First-principles data

Compound; Symmetry; System; Functional; Remark; Result; lab value
purple plague (AuAl2); Fm-3m; at 10 GPa; DFT (r2SCAN); -; V/N 16.9 Å³ per atom; AuAl2 (Fm-3m) at ambient pressure: volume = 18.00 Å³/atom (diffraction)
Sc5AlN6; No. 12; -; SevenNet-0 (machine-learned potential); -; incompressibility 196 GPa; -
Pb2ZrTiO6; No. 38; -; DFT (r2SCAN); doubtful: it includes the strain energy of another functional's geometry; E_f -2.68 eV atom⁻¹; -
Bi2RuFeO6; R3; +2% biaxial strain in the (0001) plane; DFT (PBEsol); doubtful: the average over energy may be far from the value at the Fermi level itself, and can even change the other way; density of states within about 0.2 eV of the Fermi energy 0.658 states/eV per atom; -
AlTaN2O; No. 12; +2.4% biaxial strain in the (001) plane; DFT (PBEsol); -; V/N 12.2 Å³ per atom; -
LiMg; No. 123; on the lattice of LiBi; LDA (VWN); -; density of states within about 0.2 eV of the Fermi energy 0.449 states/eV per atom; -
NbTi3O8; No. 21; -0.5% biaxial strain in the (001) plane; DFT (PBE); -; net magnetic moment μ 0.03 μ_B/atom; -
In2GaP3; No. 44; +1.6% uniaxial strain along [010], other dimensions held; PET-OMAD-S (machine-learned potential); -; lowest ω_opt(Γ) (< 0 if imaginary) 66.06 cm-1; -
CuPt-ordered Ga2PAs; -; -; DFT-LDA; -; V/N 20.8 Å³ per atom; -
Au4NBr; No. 215; -; PET-OMat-S (machine-learned potential); -; V/N 23.4 Å³ per atom; -
Ru2Si; No. 194; at 3 GPa; DFT (PBE); -; net magnetic moment μ 0.16 μ_B/atom; -
α-PbO2-type GeO2; -; -; DFT (PBE); -; "theoretical density 6.058 g cm⁻³; nearest-neighbor distance averaged over all atoms 1.902 Å; a-axis lattice constant 4.375 Å; unit cell dimension b 5.409 Å; c lattice constant 4.847 Å; smallest separation between any germanium atom and another atom 1.902 Å"; GeO2 (α, tetragonal, P42/mnm): density = 6.239 g/cm³ (293 K)
NiCu5; No. 12; -; PET-OMAD-S (machine-learned potential); -; V/N 11.1 Å³ per atom; -
RbAlPBr; No. 9; +1.5% biaxial strain in the (100) plane; PBE+D3(BJ); -; "reciprocal of the direction-averaged inverse hole effective mass 2.118 mₑ; E_strain 1.333 meV per atom; half-trace of the in-plane stress tensor (compression negative) 0.473 GPa"; -
rock-salt NaCl; No. 225; +1.5% uniaxial strain along [111]; PBE+D3; -; "lowest ω_opt(Γ) (< 0 if imaginary) 146.8 cm-1; mean electronic dielectric constant ε∞ 2.496; directionally averaged long-wavelength refractive index 1.580; birefringence (ne − no) 0.003"; "unstrained NaCl (Fm-3m): electronic permittivity = 2.25 (table mostly at 300 K); unstrained NaCl (halite, cubic, Fm-3m): refractive index = 1.544 (at 589 nm)"
cubic V3Si; -; at 8 GPa; LAK; -; V/N 12.8 Å³ per atom; V3Si (Pm-3n) at ambient pressure: volume = 13.24 Å³/atom (diffraction)
Cd4SSeTe2; Pm; -; DFT (PBEsol); without LO-TO splitting; highest phonon wavenumber at q = 0 (without LO–TO splitting) 258 cm-1; -
SnPbSi6; R3m; -; DFT (PBE); -; V/N 24.3 Å³ per atom; -
Cu3PS4; Pm; +1.6% biaxial strain in the (001) plane; DFT (r2SCAN); -; V/N 17.8 Å³ per atom; unstrained Cu3PS4 (Pmn21): volume = 17.52 Å³/atom (diffraction)
tetragonal PbTiO3; No. 99; +2.4% biaxial strain in the (001) plane, other dimensions held; MACE-MPA-0+D3(BJ) (machine-learned potential); -; "E_strain 14.29 meV per atom; half-trace of the in-plane stress tensor (compression negative) 6.865 GPa"; -
CaBi2SnO6; R-3; +1.5% biaxial strain in the (0001) plane; SCAN; doubtful; CBM effective mass 0.58 mₑ; -
GeC; -; 2D sheet; PBE+D3; -; E_vac − E_CBM 2.43 eV; -
AgAuS; No. 63; -; DFT (PBEsol); -; longest center-to-vertex distance in the Ag coordination polyhedron 2.419 Å; -
GaAlNP; No. 8; -; PET-MAD-S 1.6 (machine-learned potential); -; V/N 15.0 Å³ per atom; -
ZrCl4; No. 13; -4.5% uniaxial strain along [010]; PBE+D3(BJ); without LO-TO splitting; highest phonon wavenumber at q = 0 (without LO–TO splitting) 397 cm-1; -
ZrPtSe4; P2/m; +2.25% shear strain between [001] and [010]; r2SCAN0; -; theoretical smallest valence-to-conduction band gap at the same k-point 1.749 eV; -
V2CoNiSi2; R3m; -; DFT (PBE); -; net magnetic moment μ 0.11 μ_B/atom; -
rock-salt AgCl; -; -; GFN1-xTB (tight binding); -; V/N 21.7 Å³ per atom; volume = 21.33 Å³/atom (diffraction)
anti-CdI2-type Ta2C; -; -2% biaxial strain in the (0001) plane; DFT (PBEsol); doubtful; mean magnitude of the group velocity on the Fermi surface 3.884 10⁵ m/s; -
PbSnI6; -; 2D sheet, +2.4% biaxial strain in its plane; GLLB-SC; -; reciprocal of the direction-averaged inverse hole effective mass 1.562 mₑ; -
Pd3Ni5Si8; No. 6; +3% biaxial strain in the (010) plane, other dimensions held; MACE-MPA-0 (machine-learned potential); -; "E_strain 24.16 meV per atom; half-trace of the in-plane stress tensor (compression negative) 9.075 GPa"; -
Ba2LaNbO6; No. 12; +1.5% biaxial strain in the (010) plane, other dimensions held; DFT (PBEsol); doubtful: the k-points may have missed a band edge, or a crossing of bands; theoretical band gap 3.08 eV; -